Relaxed structures from a DFT study of W on Sb's site in Sb2Se3 (Pnma)

They can include metastable forms and reference structures, such as a clean host or a free molecule. Learned potentials proposed many of the starting structures, and made any amorphous part.

A periodic cell (Sb23Se36W, charge +3), relaxed in r2SCAN+rVV10 with forces of up to 0.17 eV/Å left:
60
Lattice="0 0 -11.609 0 -11.9659 0 -12.0115 0 0" pbc="T T T"
Sb -4.312 -8.949 -11.153
Sb -4.299 -4.953 -11.175
Sb -4.297 -0.965 -11.161
Se -10.57 -5.013 -10.924
Se -10.75 -9.251 -10.751
Se -10.835 -0.765 -10.783
Se -6.674 -8.945 -10.087
Se -6.651 -4.971 -10.059
Se -6.661 -0.988 -10.091
Sb -11.768 -7 -9.477
Sb -11.774 -2.988 -9.47
Se -3.433 -10.94 -9.397
Se -3.462 -6.968 -9.369
Se -3.444 -2.963 -9.38
W -11.075 -10.992 -9.137
Se -9.046 -11.012 -8.097
Se -9.463 -6.997 -8.139
Se -9.475 -3.009 -8.14
Sb -5.545 -10.925 -7.768
Sb -5.617 -6.942 -7.805
Sb -5.607 -2.946 -7.813
Se -0.363 -9.279 -7.657
Se -0.374 -0.72 -7.645
Se -0.569 -5.015 -7.452
Se -4.464 -8.929 -6.376
Se -4.516 -4.94 -6.398
Se -4.457 -0.953 -6.389
Sb -10.17 -5.016 -6.34
Sb -10.174 -8.82 -6.159
Sb -10.174 -1.202 -6.156
Sb -1.734 -10.963 -5.406
Sb -1.812 -6.921 -5.385
Sb -1.831 -3.075 -5.371
Se -7.63 -7.044 -5.194
Se -7.628 -2.966 -5.217
Se -7.579 -10.989 -5.116
Se -11.321 -7.01 -4.522
Se -11.34 -2.999 -4.502
Se -11.357 -10.98 -4.37
Sb -6.454 -8.998 -3.755
Sb -6.532 -5.003 -3.774
Sb -6.457 -1.008 -3.773
Se -2.508 -1.044 -3.656
Se -2.494 -8.927 -3.648
Se -2.376 -5.001 -3.621
Se -8.639 -8.96 -2.193
Se -8.661 -4.963 -2.196
Se -8.629 -1.006 -2.191
Sb -0.371 -0.965 -2.071
Sb -0.394 -9.039 -2.014
Sb -0.104 -5.001 -1.667
Se -5.441 -10.958 -1.496
Se -5.454 -6.926 -1.514
Se -5.441 -3.013 -1.489
Se -1.693 -10.997 -0.847
Se -1.538 -6.971 -0.653
Se -1.519 -3 -0.693
Sb -7.81 -10.971 -0.436
Sb -7.798 -6.974 -0.398
Sb -7.791 -2.978 -0.38

A periodic cell (Sb23Se36W, charge +1), relaxed in r2SCAN+rVV10 with forces of up to 0.30 eV/Å left:
60
Lattice="0 0 -11.609 0 -11.9659 0 -12.0115 0 0" pbc="T T T"
Sb -4.285 -4.988 -11.161
Sb -4.271 -8.985 -11.145
Sb -4.269 -0.993 -11.136
Se -10.342 -8.881 -11.021
Se -10.538 -4.899 -10.964
Se -10.41 -0.977 -10.823
Se -6.65 -8.973 -10.108
Se -6.663 -4.965 -10.109
Se -6.642 -1.019 -10.081
W -11.382 -10.706 -10.014
Sb -11.835 -2.944 -9.72
Sb -11.769 -6.919 -9.595
Se -3.491 -6.971 -9.36
Se -3.515 -10.979 -9.334
Se -3.452 -2.992 -9.336
Se -9.526 -11.152 -8.24
Se -0.424 -9.535 -8.15
Se -9.543 -6.959 -8.117
Se -9.649 -3.077 -8.018
Sb -5.69 -10.938 -7.798
Sb -5.62 -2.953 -7.771
Sb -5.653 -6.962 -7.74
Se -0.755 -1.015 -7.176
Se -0.764 -5.083 -7.143
Sb -10.199 -9.196 -6.547
Se -4.467 -8.953 -6.429
Se -4.473 -4.97 -6.382
Se -4.501 -0.939 -6.38
Sb -10.314 -5.003 -6.259
Sb -10.347 -1.072 -6.22
Sb -1.738 -2.951 -5.383
Se -7.633 -10.982 -5.201
Sb -1.783 -11.019 -5.185
Se -7.594 -7.025 -5.193
Se -7.584 -3.043 -5.205
Sb -1.919 -6.894 -5.078
Se -11.356 -10.919 -4.304
Se -11.371 -3.002 -4.299
Se -11.498 -7.148 -4.155
Sb -6.414 -9.015 -3.873
Sb -6.395 -5.019 -3.838
Sb -6.45 -1.034 -3.835
Se -2.526 -4.959 -3.414
Se -2.419 -0.897 -3.391
Se -2.619 -9.058 -3.301
Se -8.576 -4.994 -2.251
Se -8.545 -8.977 -2.239
Se -8.602 -1 -2.241
Sb -0.338 -8.834 -2.075
Sb -0.241 -4.954 -1.876
Sb -0.13 -0.979 -1.913
Se -5.351 -10.984 -1.511
Se -5.346 -6.968 -1.505
Se -5.387 -2.979 -1.532
Se -1.498 -2.923 -0.65
Se -1.492 -6.899 -0.582
Sb -7.719 -10.992 -0.465
Sb -7.717 -6.964 -0.469
Sb -7.752 -3.018 -0.444
Se -1.137 -11.006 -0.102

A periodic cell (Sb23Se36W, charge +1, atomic moments summing to 1.7 μB), relaxed in r2SCAN+rVV10 with forces of up to 0.12 eV/Å left:
60
Lattice="0 0 -11.609 0 -11.9659 0 -12.0115 0 0" pbc="T T T"
Sb -4.319 -8.947 -11.165
Sb -4.32 -4.95 -11.179
Sb -4.314 -0.957 -11.162
Se -10.49 -5.024 -11.02
Se -10.52 -9.004 -10.869
Se -10.577 -1.028 -10.901
Se -6.693 -8.945 -10.121
Se -6.684 -4.967 -10.124
Se -6.689 -0.983 -10.119
W -11.584 -10.974 -9.669
Sb -11.713 -6.987 -9.5
Sb -11.766 -2.998 -9.533
Se -3.555 -10.938 -9.355
Se -3.488 -6.96 -9.383
Se -3.486 -2.962 -9.383
Se -9.411 -11.014 -8.285
Se -9.492 -6.911 -8.09
Se -9.533 -3.112 -8.124
Se -0.481 -9.288 -7.862
Se -0.51 -0.757 -7.858
Sb -5.7 -10.918 -7.759
Sb -5.638 -6.937 -7.77
Sb -5.643 -2.932 -7.768
Se -0.703 -4.997 -7.202
Sb -10.217 -9.106 -6.452
Sb -10.235 -0.973 -6.492
Se -4.492 -8.932 -6.404
Se -4.474 -4.926 -6.419
Se -4.492 -0.927 -6.404
Sb -10.291 -5.03 -6.185
Se -7.628 -10.98 -5.188
Se -7.588 -6.997 -5.212
Sb -1.762 -6.997 -5.197
Sb -1.764 -3.053 -5.202
Se -7.595 -2.998 -5.228
Sb -1.81 -10.968 -5.133
Se -11.321 -10.995 -4.497
Se -11.314 -7.154 -4.444
Se -11.344 -2.886 -4.373
Sb -6.415 -4.988 -3.855
Sb -6.442 -8.988 -3.829
Sb -6.449 -1.009 -3.838
Se -2.416 -5.026 -3.515
Se -2.454 -9.068 -3.353
Se -2.473 -0.895 -3.362
Se -8.617 -8.96 -2.254
Se -8.587 -4.969 -2.282
Se -8.619 -0.99 -2.252
Sb -0.175 -1.025 -1.833
Sb -0.182 -8.961 -1.71
Sb -0.038 -4.995 -1.737
Se -5.434 -10.955 -1.517
Se -5.41 -6.961 -1.533
Se -5.415 -2.971 -1.528
Se -1.505 -3.027 -0.722
Se -1.499 -6.934 -0.643
Sb -7.798 -10.963 -0.45
Sb -7.788 -6.962 -0.463
Sb -7.793 -2.993 -0.453
Se -1.211 -10.957 -0.136

A periodic cell (Sb23Se36W, charge -1), relaxed in r2SCAN+rVV10 with forces of up to 0.22 eV/Å left:
60
Lattice="0 0 -11.609 0 -11.9659 0 -12.0115 0 0" pbc="T T T"
Se -1.168 -10.945 -11.58
Sb -4.28 -8.954 -11.197
Se -10.302 -5.195 -11.225
Sb -4.232 -4.945 -11.174
Sb -4.263 -0.929 -11.183
Se -10.341 -1.244 -11.069
Se -10.437 -9.15 -10.907
Se -6.628 -4.994 -10.157
Se -6.667 -8.948 -10.134
Se -6.646 -1.002 -10.138
W -11.289 -11.375 -10.022
Sb -11.882 -6.596 -9.679
Sb -11.758 -3.454 -9.71
Se -3.551 -10.92 -9.361
Se -3.454 -6.974 -9.368
Se -3.471 -2.976 -9.382
Se -0.521 -0.623 -8.341
Se -9.636 -10.797 -8.172
Se -9.587 -3.151 -8.081
Se -9.727 -6.829 -7.944
Sb -5.727 -10.933 -7.822
Sb -5.63 -6.944 -7.81
Sb -5.656 -2.936 -7.801
Se -0.835 -8.918 -7.118
Se -0.825 -4.826 -6.881
Sb -10.375 -0.871 -6.569
Se -4.469 -0.934 -6.477
Se -4.506 -8.956 -6.437
Se -4.458 -4.926 -6.436
Sb -10.443 -8.897 -6.176
Sb -10.321 -4.938 -6.138
Se -7.612 -11.013 -5.224
Sb -1.785 -7.074 -5.213
Se -7.535 -7.007 -5.23
Se -7.547 -3.008 -5.227
Sb -1.838 -10.888 -5.095
Sb -1.889 -3.066 -5.051
Se -11.37 -11.065 -4.351
Se -11.376 -7.008 -4.216
Se -11.507 -2.805 -4.062
Sb -6.377 -9.014 -3.872
Sb -6.328 -5.005 -3.893
Sb -6.382 -0.998 -3.904
Se -2.598 -4.968 -3.356
Se -2.458 -9.064 -3.319
Se -2.619 -0.813 -3.171
Se -8.56 -8.974 -2.295
Se -8.503 -4.978 -2.325
Se -8.524 -1.003 -2.288
Sb -0.306 -1 -2.024
Sb -0.261 -4.963 -1.947
Sb -0.037 -8.983 -1.553
Se -5.319 -6.984 -1.568
Se -5.359 -10.948 -1.525
Se -5.295 -2.988 -1.54
Se -1.479 -6.958 -0.588
Se -1.446 -3.016 -0.562
Sb -7.78 -10.937 -0.486
Sb -7.716 -6.959 -0.514
Sb -7.678 -2.995 -0.513

A periodic cell (Sb23Se36W, charge -1, atomic moments summing to 1.9 μB), relaxed in r2SCAN+rVV10 with forces of up to 0.14 eV/Å left:
60
Lattice="0 0 -11.609 0 -11.9659 0 -12.0115 0 0" pbc="T T T"
Se -1.357 -10.798 -11.511
Sb -4.289 -4.927 -11.176
Sb -4.289 -8.961 -11.12
Se -10.452 -5.023 -11.113
Sb -4.305 -0.929 -11.143
Se -10.599 -0.98 -10.988
Se -10.467 -9.019 -10.895
Se -6.702 -8.934 -10.099
Se -6.669 -4.956 -10.121
Se -6.692 -0.975 -10.115
Sb -11.726 -2.997 -9.653
W -11.585 -10.98 -9.645
Sb -11.733 -6.993 -9.546
Se -3.485 -6.948 -9.358
Se -3.484 -2.944 -9.369
Se -3.604 -10.929 -9.29
Se -9.409 -11.026 -8.232
Se -9.529 -3.136 -8.169
Se -9.515 -6.907 -8.108
Se -0.518 -0.799 -7.873
Sb -5.784 -10.912 -7.754
Se -0.453 -9.213 -7.83
Sb -5.666 -6.929 -7.787
Sb -5.675 -2.917 -7.784
Se -0.728 -5.035 -7.245
Sb -10.268 -1.004 -6.515
Sb -10.214 -9.098 -6.443
Se -4.532 -8.932 -6.42
Se -4.496 -4.911 -6.444
Se -4.529 -0.92 -6.416
Sb -10.335 -5.033 -6.191
Sb -1.752 -3.16 -5.277
Se -7.571 -6.982 -5.188
Sb -1.741 -7.041 -5.218
Se -7.58 -2.999 -5.204
Se -7.61 -10.976 -5.138
Sb -1.804 -10.985 -5.107
Se -11.299 -11.019 -4.52
Se -11.301 -7.148 -4.438
Se -11.371 -2.925 -4.388
Sb -6.355 -4.988 -3.854
Sb -6.397 -8.979 -3.817
Sb -6.406 -1.012 -3.835
Se -2.477 -5.072 -3.553
Se -2.447 -9.072 -3.368
Se -2.459 -0.933 -3.384
Se -8.579 -8.95 -2.251
Se -8.534 -4.955 -2.286
Se -8.581 -0.977 -2.249
Sb -0.146 -1.032 -1.922
Sb -0.082 -5.009 -1.775
Se -5.416 -10.932 -1.493
Sb -0.164 -9.074 -1.544
Se -5.38 -6.948 -1.515
Se -5.401 -2.957 -1.497
Se -1.502 -3.016 -0.748
Se -1.514 -6.944 -0.647
Sb -7.773 -6.944 -0.455
Sb -7.811 -10.939 -0.437
Sb -7.81 -2.973 -0.446

A periodic cell (Sb23Se36W, charge -1, atomic moments summing to 2.9 μB), relaxed in r2SCAN+rVV10 with forces of up to 0.15 eV/Å left:
60
Lattice="0 0 -11.609 0 -11.9659 0 -12.0115 0 0" pbc="T T T"
Sb -4.304 -8.95 -11.159
Sb -4.249 -4.945 -11.18
Sb -4.306 -0.93 -11.173
Se -10.456 -5.034 -11.099
Se -10.511 -9.065 -10.91
Se -10.553 -0.994 -10.941
Se -6.695 -8.94 -10.113
Se -6.673 -4.962 -10.111
Se -6.692 -0.965 -10.122
W -11.594 -11.02 -9.604
Sb -11.732 -7.009 -9.615
Sb -11.732 -3.018 -9.615
Se -3.487 -6.954 -9.366
Se -3.475 -2.948 -9.382
Se -3.583 -10.926 -9.331
Se -9.419 -11.022 -8.239
Se -9.517 -6.915 -8.123
Se -9.526 -3.129 -8.148
Se -0.504 -9.232 -7.816
Sb -5.674 -6.921 -7.808
Sb -5.652 -2.927 -7.796
Se -0.516 -0.82 -7.817
Sb -5.74 -10.913 -7.748
Se -0.729 -4.985 -7.18
Sb -10.244 -9.101 -6.459
Sb -10.251 -0.996 -6.464
Se -4.526 -8.923 -6.417
Se -4.493 -4.918 -6.442
Se -4.502 -0.919 -6.416
Sb -10.302 -5.051 -6.222
Se -7.609 -10.981 -5.157
Sb -1.794 -10.981 -5.159
Se -7.58 -6.981 -5.195
Sb -1.756 -7.029 -5.195
Sb -1.731 -3.086 -5.237
Se -7.578 -2.996 -5.21
Se -11.3 -11.009 -4.525
Se -11.318 -7.142 -4.435
Se -11.343 -2.899 -4.362
Sb -6.413 -8.975 -3.825
Sb -6.381 -4.99 -3.845
Sb -6.415 -1.01 -3.829
Se -2.46 -5.037 -3.541
Se -2.424 -9.081 -3.371
Se -2.47 -0.851 -3.35
Se -8.592 -8.949 -2.255
Se -8.552 -4.958 -2.275
Se -8.593 -0.985 -2.251
Sb -0.136 -5.005 -1.756
Sb -0.188 -0.857 -1.802
Sb -0.114 -9.129 -1.678
Se -5.421 -10.94 -1.502
Se -5.384 -6.948 -1.525
Se -5.391 -2.961 -1.503
Se -1.524 -3.018 -0.713
Se -1.528 -6.938 -0.616
Sb -7.823 -10.952 -0.452
Sb -7.774 -6.937 -0.443
Sb -7.783 -2.984 -0.433
Se -1.344 -10.964 -0.039

A periodic cell (Sb23Se36W, atomic moments summing to 0.8 μB), relaxed in r2SCAN+rVV10 with forces of up to 0.23 eV/Å left:
60
Lattice="0 0 -11.609 0 -11.9659 0 -12.0115 0 0" pbc="T T T"
Se -1.193 -10.907 -11.604
Sb -4.272 -8.95 -11.181
Se -10.302 -5.168 -11.205
Sb -4.228 -4.944 -11.177
Sb -4.266 -0.942 -11.177
Se -10.349 -1.183 -11.013
Se -10.4 -9.132 -10.922
Se -6.623 -4.999 -10.169
Se -6.654 -8.946 -10.133
Se -6.644 -1.003 -10.131
W -11.294 -11.303 -10.006
Sb -11.855 -6.609 -9.663
Sb -11.768 -3.461 -9.717
Se -3.542 -10.926 -9.354
Se -3.445 -6.972 -9.362
Se -3.458 -2.985 -9.384
Se -9.585 -10.774 -8.196
Se -0.548 -0.593 -8.241
Se -9.579 -3.162 -8.099
Se -9.714 -6.823 -7.93
Sb -5.713 -10.938 -7.809
Sb -5.621 -6.942 -7.809
Sb -5.641 -2.945 -7.793
Se -0.83 -8.905 -7.11
Se -0.827 -4.846 -6.875
Sb -10.413 -0.867 -6.681
Se -4.458 -0.942 -6.474
Se -4.5 -8.948 -6.425
Se -4.45 -4.929 -6.426
Sb -10.445 -8.883 -6.14
Sb -10.325 -4.931 -6.129
Se -7.616 -11.028 -5.233
Sb -1.786 -7.079 -5.197
Se -7.547 -7.009 -5.229
Se -7.547 -3.002 -5.237
Sb -1.875 -10.871 -5.118
Sb -1.934 -3.114 -5.041
Se -11.397 -11.072 -4.41
Se -11.369 -7.019 -4.19
Se -11.53 -2.814 -4.078
Sb -6.395 -9.019 -3.881
Sb -6.35 -5.005 -3.889
Sb -6.381 -1.003 -3.899
Se -2.453 -9.064 -3.31
Se -2.592 -4.999 -3.327
Se -2.621 -0.821 -3.188
Se -8.568 -8.984 -2.298
Se -8.519 -4.974 -2.321
Se -8.53 -1.003 -2.289
Sb -0.308 -1.02 -2.073
Sb -0.249 -4.969 -1.938
Sb -0.042 -9.008 -1.575
Se -5.327 -6.988 -1.592
Se -5.346 -10.951 -1.532
Se -5.305 -2.994 -1.539
Se -1.462 -6.977 -0.582
Se -1.438 -3.01 -0.572
Sb -7.75 -10.946 -0.503
Sb -7.703 -6.966 -0.519
Sb -7.685 -2.997 -0.51

A periodic cell (Sb23Se36W, atomic moments summing to 2.4 μB), relaxed in r2SCAN+rVV10 with forces of up to 0.13 eV/Å left:
60
Lattice="0 0 -11.609 0 -11.9659 0 -12.0115 0 0" pbc="T T T"
Sb -4.286 -4.939 -11.164
Sb -4.289 -8.94 -11.145
Sb -4.271 -0.951 -11.134
Se -10.476 -5.1 -11.032
Se -10.501 -1.069 -10.984
Se -10.5 -8.963 -10.928
Se -6.667 -8.947 -10.094
Se -6.656 -4.989 -10.104
Se -6.66 -0.987 -10.099
W -11.485 -11.082 -9.834
Sb -11.745 -3.064 -9.691
Sb -11.707 -6.989 -9.606
Se -3.482 -2.973 -9.351
Se -3.53 -10.935 -9.332
Se -3.464 -6.964 -9.346
Se -9.501 -10.862 -8.199
Se -9.541 -3.082 -8.123
Se -9.574 -6.935 -8.004
Se -0.533 -0.646 -8.024
Sb -5.695 -10.923 -7.766
Sb -5.63 -6.945 -7.774
Sb -5.65 -2.949 -7.75
Se -0.665 -9.01 -7.291
Se -0.737 -4.947 -7.16
Sb -10.301 -0.914 -6.609
Se -4.488 -8.94 -6.39
Se -4.475 -4.935 -6.398
Se -4.483 -0.94 -6.419
Sb -10.288 -8.985 -6.24
Sb -10.323 -4.95 -6.172
Sb -1.671 -7.051 -5.428
Se -7.592 -11.011 -5.171
Se -7.568 -6.998 -5.186
Se -7.582 -3.002 -5.194
Sb -1.789 -10.961 -5.13
Sb -1.804 -3.057 -5.139
Se -11.342 -11.04 -4.35
Se -11.342 -7.019 -4.293
Se -11.39 -2.895 -4.28
Sb -6.41 -8.996 -3.825
Sb -6.401 -4.997 -3.825
Sb -6.392 -1.016 -3.848
Se -2.518 -4.986 -3.501
Se -2.472 -9.054 -3.426
Se -2.551 -0.925 -3.315
Se -8.567 -4.972 -2.254
Se -8.58 -8.977 -2.247
Se -8.548 -1 -2.239
Sb -0.262 -4.976 -1.944
Sb -0.256 -1.011 -1.933
Sb -0.223 -8.98 -1.803
Se -5.392 -10.956 -1.493
Se -5.377 -6.97 -1.521
Se -5.377 -2.989 -1.483
Se -1.544 -6.966 -0.674
Se -1.49 -2.993 -0.612
Sb -7.763 -6.974 -0.452
Sb -7.766 -10.971 -0.446
Sb -7.758 -2.989 -0.432
Se -1.238 -10.975 -0.188

A periodic cell (Sb23Se36W, charge +2, atomic moments summing to 0.8 μB), relaxed in r2SCAN+rVV10 with forces of up to 0.16 eV/Å left:
60
Lattice="0 0 -11.609 0 -11.9659 0 -12.0115 0 0" pbc="T T T"
Sb -4.308 -8.95 -11.154
Sb -4.285 -4.95 -11.16
Sb -4.296 -0.96 -11.163
Se -10.524 -5.02 -10.954
Se -10.765 -9.267 -10.779
Se -10.838 -0.758 -10.779
Se -6.672 -8.943 -10.088
Se -6.65 -4.969 -10.066
Se -6.661 -0.987 -10.093
Sb -11.762 -7.058 -9.553
Sb -11.786 -2.982 -9.543
Se -3.432 -10.939 -9.392
Se -3.459 -6.969 -9.364
Se -3.447 -2.956 -9.369
W -11.072 -10.994 -9.071
Se -9.019 -10.99 -8.082
Se -9.493 -6.994 -8.128
Se -9.503 -3.026 -8.137
Sb -5.544 -10.926 -7.762
Sb -5.622 -6.942 -7.804
Sb -5.613 -2.941 -7.801
Se -0.389 -9.267 -7.622
Se -0.397 -0.742 -7.621
Se -0.601 -5.012 -7.358
Se -4.453 -8.924 -6.389
Se -4.5 -4.938 -6.406
Se -4.447 -0.954 -6.39
Sb -10.197 -5.015 -6.337
Sb -10.2 -8.827 -6.156
Sb -10.196 -1.206 -6.171
Sb -1.726 -10.969 -5.39
Sb -1.785 -6.891 -5.396
Sb -1.79 -3.093 -5.38
Se -7.6 -7.042 -5.191
Se -7.6 -2.969 -5.206
Se -7.555 -10.989 -5.11
Se -11.322 -7.023 -4.482
Se -11.323 -2.982 -4.466
Se -11.353 -10.982 -4.345
Sb -6.422 -8.997 -3.755
Sb -6.488 -5.006 -3.789
Sb -6.434 -1.01 -3.764
Se -2.487 -8.926 -3.641
Se -2.374 -4.992 -3.618
Se -2.497 -1.061 -3.638
Se -8.617 -8.957 -2.205
Se -8.625 -4.964 -2.214
Se -8.62 -1.003 -2.198
Sb -0.373 -0.936 -2.054
Sb -0.394 -9.032 -2.015
Sb -0.093 -4.993 -1.671
Se -5.447 -10.956 -1.475
Se -5.434 -6.927 -1.503
Se -5.429 -3.009 -1.48
Se -1.704 -10.98 -0.83
Se -1.536 -6.954 -0.662
Se -1.507 -3.004 -0.675
Sb -7.828 -10.964 -0.433
Sb -7.788 -6.97 -0.403
Sb -7.788 -2.981 -0.385

A periodic cell (Sb23Se36W, charge +3), relaxed in r2SCAN+rVV10 with forces of up to 0.15 eV/Å left:
60
Lattice="0 0 -11.609 0 -11.9659 0 -12.0115 0 0" pbc="T T T"
Sb -4.281 -4.966 -11.255
Sb -4.115 -8.885 -11.082
Se -10.448 -9.015 -10.98
Se -10.49 -5.035 -11.025
Se -10.475 -1.05 -10.98
Sb -4.124 -1.046 -11.046
Se -6.738 -9.223 -10.46
Se -6.738 -0.726 -10.428
Se -6.697 -5.005 -10.175
Sb -11.67 -10.995 -9.664
Sb -11.671 -3.022 -9.651
Sb -11.646 -7.02 -9.647
Se -3.49 -10.964 -9.268
Se -3.574 -7.024 -9.303
Se -3.598 -2.948 -9.283
Se -9.537 -10.982 -8.027
Se -9.518 -6.984 -8.026
Se -9.536 -3.016 -8.036
Sb -5.751 -10.95 -7.798
Sb -5.804 -6.96 -7.719
Sb -5.837 -2.993 -7.72
Se -0.677 -8.96 -7.28
Se -0.68 -4.986 -7.258
Se -0.685 -1.008 -7.286
Se -4.538 -4.965 -6.537
Se -4.553 -8.963 -6.391
Se -4.593 -0.972 -6.395
Sb -10.324 -1.014 -6.252
Sb -10.319 -8.994 -6.246
Sb -10.314 -4.998 -6.235
Sb -1.745 -6.964 -5.357
Sb -1.75 -2.974 -5.361
Sb -1.739 -10.952 -5.33
Se -7.606 -10.978 -5.21
Se -7.544 -6.988 -5.097
Se -7.565 -3.006 -5.128
Se -11.381 -10.974 -4.284
Se -11.415 -6.96 -4.25
Se -11.413 -3.011 -4.264
Sb -6.262 -9.006 -4.024
Sb -6.293 -0.991 -4.027
Sb -6.306 -4.983 -3.689
Se -2.611 -4.971 -3.561
Se -2.509 -8.963 -3.541
Se -2.521 -0.983 -3.543
Se -8.523 -4.968 -2.22
Se -8.291 -9.277 -2.031
Sb -0.363 -8.946 -1.958
Sb -0.477 -4.963 -1.998
Sb -0.374 -0.977 -1.953
Se -8.308 -0.717 -1.997
Se -5.092 -10.981 -1.781
Se -5.287 -6.953 -1.482
Se -5.31 -3.01 -1.476
W -7.099 -10.966 -0.698
Se -1.529 -10.931 -0.577
Se -1.592 -6.987 -0.573
Se -1.606 -2.912 -0.572
Sb -7.694 -6.968 -0.44
Sb -7.703 -2.99 -0.421

A periodic cell (Sb23Se36W, charge +1, atomic moments summing to 1.6 μB), relaxed in r2SCAN+rVV10 with forces of up to 0.17 eV/Å left:
60
Lattice="0 0 -11.609 0 -11.9659 0 -12.0115 0 0" pbc="T T T"
Sb -4.32 -4.901 -11.191
Sb -4.067 -0.935 -11.173
Sb -4.262 -8.86 -11.103
Se -10.44 -9.1 -10.989
Se -10.494 -5.088 -10.993
Se -10.487 -1.122 -10.947
Se -6.65 -0.708 -10.456
Se -6.81 -9.128 -10.364
Se -6.683 -4.907 -10.094
Sb -11.652 -7.095 -9.658
Sb -11.67 -11.06 -9.631
Sb -11.708 -3.09 -9.628
Se -3.473 -10.92 -9.332
Se -3.563 -6.983 -9.344
Se -3.566 -2.866 -9.316
Se -9.54 -3.074 -8.051
Se -9.517 -11.046 -8.037
Se -9.512 -7.052 -8.049
Sb -5.694 -10.907 -7.785
Sb -5.76 -2.948 -7.771
Sb -5.761 -6.928 -7.713
Se -0.659 -9.029 -7.282
Se -0.666 -5.06 -7.276
Se -0.67 -1.064 -7.29
Se -4.527 -4.919 -6.504
Se -4.492 -8.918 -6.449
Se -4.564 -0.927 -6.357
Sb -10.291 -5.067 -6.253
Sb -10.303 -1.084 -6.251
Sb -10.292 -9.054 -6.249
Sb -1.735 -11.013 -5.331
Sb -1.739 -7.031 -5.347
Sb -1.743 -3.04 -5.337
Se -7.568 -10.903 -5.2
Se -7.545 -6.96 -5.148
Se -7.59 -2.925 -5.128
Se -11.367 -11.031 -4.294
Se -11.383 -7.032 -4.285
Se -11.38 -3.068 -4.295
Sb -6.306 -8.928 -3.888
Sb -6.343 -0.92 -3.946
Sb -6.392 -4.918 -3.714
Se -2.488 -9.023 -3.536
Se -2.554 -5.033 -3.544
Se -2.479 -1.042 -3.531
Se -8.58 -4.921 -2.258
Se -8.365 -9.107 -2.122
Sb -0.314 -8.996 -1.983
Sb -0.399 -5.027 -1.968
Se -8.435 -0.661 -2.006
Sb -0.313 -1.03 -1.946
Se -5.139 -10.961 -1.651
Se -5.356 -6.885 -1.465
Se -5.351 -2.965 -1.514
Se -1.481 -10.988 -0.604
W -7.252 -10.883 -0.618
Se -1.56 -7.039 -0.606
Se -1.57 -2.991 -0.607
Sb -7.784 -6.912 -0.475
Sb -7.726 -2.841 -0.418

A periodic cell (Sb23Se36W, charge -1), relaxed in r2SCAN+rVV10 with forces of up to 0.14 eV/Å left:
60
Lattice="0 0 -11.609 0 -11.9659 0 -12.0115 0 0" pbc="T T T"
Sb -3.979 -0.881 -11.253
Sb -3.938 -9.005 -11.231
Sb -4.306 -4.922 -11.193
Se -10.515 -9.098 -11.031
Se -10.535 -5.071 -10.994
Se -10.561 -1.077 -10.995
Se -6.742 -9.112 -10.4
Se -6.753 -0.667 -10.39
Se -6.697 -4.943 -10.16
Sb -11.764 -11.039 -9.626
Sb -11.701 -7.071 -9.608
Sb -11.735 -3.059 -9.608
Se -3.452 -10.915 -9.363
Se -3.546 -6.963 -9.394
Se -3.598 -2.901 -9.385
Se -9.566 -11.023 -8.103
Se -9.505 -7.068 -8.109
Se -9.523 -3.044 -8.11
Sb -5.74 -10.893 -7.789
Sb -5.706 -6.93 -7.813
Sb -5.754 -2.91 -7.765
Se -0.636 -5.064 -7.362
Se -0.66 -9.026 -7.311
Se -0.658 -1.051 -7.34
Se -4.508 -8.927 -6.479
Se -4.554 -4.909 -6.501
Se -4.519 -0.897 -6.49
Sb -10.282 -9.053 -6.269
Sb -10.281 -5.066 -6.282
Sb -10.28 -1.075 -6.29
Sb -1.745 -3.021 -5.35
Sb -1.734 -10.991 -5.326
Sb -1.751 -7.016 -5.331
Se -7.557 -10.929 -5.208
Se -7.576 -6.971 -5.09
Se -7.575 -2.879 -5.097
Se -11.353 -7.014 -4.377
Se -11.343 -3.058 -4.41
Se -11.35 -11.022 -4.335
Sb -6.399 -8.963 -3.786
Sb -6.374 -0.934 -3.78
Sb -6.376 -4.949 -3.698
Se -2.469 -8.997 -3.553
Se -2.467 -1.052 -3.558
Se -2.475 -5.007 -3.548
Se -8.556 -4.887 -2.208
Se -8.467 -9.182 -2.052
Se -8.448 -0.649 -2.016
Sb -0.265 -8.938 -1.911
Sb -0.29 -4.99 -1.905
Sb -0.287 -1.059 -1.908
Se -5.376 -6.906 -1.567
Se -5.368 -2.911 -1.544
Se -5.298 -10.896 -1.399
Se -1.528 -10.955 -0.661
Se -1.571 -6.975 -0.642
Se -1.61 -2.971 -0.616
Sb -7.734 -6.964 -0.458
Sb -7.732 -2.81 -0.435
W -7.458 -10.859 -0.339
